{"compound": "Ca3Al3Si2NbO14", "space_group": "P321", "method": "r²SCAN", "static permittivity": 15, "observed": "static permittivity 17.7 (single crystal, along c, resonance method)"}
{"compound": "tetragonal barium aluminum niobate (Ba2AlNbO6)", "space_group": "P4/mmm", "method": "GGA-PBEsol", "remark": "doubtful", "static permittivity": 227}
{"compound": "triclinic LiSn2Br5", "space_group": "P1", "method": "GGA-PBEsol", "static permittivity": 22}
{"compound": "Be2ZnHgS4", "space_group": "P-42m", "system": "+0.5% biaxial strain in the (001) plane", "method": "r²SCAN", "static permittivity": 10}